{"formula": "HfTeH2", "sg": "R3m", "xc": "r2SCAN+SOC", "mean atomic volume [A^3/atom]": 13.8}
{"formula": "Nb2Pd", "sg": "Fmmm, orthorhombic", "case": "biaxially strained by -1% in the (100) plane", "xc": "DFT-LDA", "mean atomic volume [A^3/atom]": 16.0}
{"formula": "Ag2HfZn", "sg": "Fm-3m, cubic", "xc": "SCAN", "mean atomic volume [A^3/atom]": 17.0}
{"formula": "La3Mg2Sn", "sg": "Cmmm, orthorhombic", "xc": "GGA-PBEsol", "mean atomic volume [A^3/atom]": 29.5}
{"formula": "stannic oxide", "sg": "P3221, trigonal", "xc": "GGA-PBEsol", "mean atomic volume [A^3/atom]": 16.5, "experimental value": "SnO2 (P42/mnm): volume 11.91 Å³/atom (diffraction)"}
{"formula": "CrO6Sr2W double perovskite", "sg": "I4/m, tetragonal", "xc": "HISS", "mean atomic volume [A^3/atom]": 11.9}
{"formula": "C2Y3", "sg": "R-3m, rhombohedral", "xc": "r2SCAN+rVV10", "mean atomic volume [A^3/atom]": 21.2}
{"formula": "AlCoLiV", "sg": "F-43m, cubic", "case": "biaxially strained by +1.2% in the (001) plane", "xc": "PET-OMat-S (machine-learned potential)", "mean atomic volume [A^3/atom]": 12.2}
{"formula": "BaCsH6Ir", "sg": "F-43m, cubic", "xc": "GGA-PBEsol", "mean atomic volume [A^3/atom]": 15.7}
{"formula": "H2La2SeTe", "sg": "P-6m2, hexagonal", "xc": "PET-OMat-S (machine-learned potential)", "mean atomic volume [A^3/atom]": 21.4}
{"formula": "ordered MgTe0.5S0.5", "sg": "Cm, monoclinic", "xc": "SCAN+rVV10", "mean atomic volume [A^3/atom]": 27.3}
{"formula": "MnPt5", "sg": "Cmmm, orthorhombic", "case": "biaxially strained by -2% in the (010) plane", "xc": "r²SCAN", "mean atomic volume [A^3/atom]": 14.9}
{"formula": "calcium nitride", "sg": "P-3m1, trigonal", "case": "biaxially strained by +1.2% in the (10-10) plane", "xc": "GGA-PBEsol", "mean atomic volume [A^3/atom]": 17.0}
{"formula": "AlCu2Ga3O8", "sg": "R-3m, rhombohedral", "xc": "MACE-MPA-0 (machine-learned potential)", "mean atomic volume [A^3/atom]": 10.5}
{"formula": "ordered CdSe0.75Te0.25", "sg": "R3m, rhombohedral", "xc": "HISS+SOC", "mean atomic volume [A^3/atom]": 30.0}
{"formula": "Al2C2Ca", "sg": "P-3m1, trigonal", "xc": "DFT-LDA", "mean atomic volume [A^3/atom]": 12.5}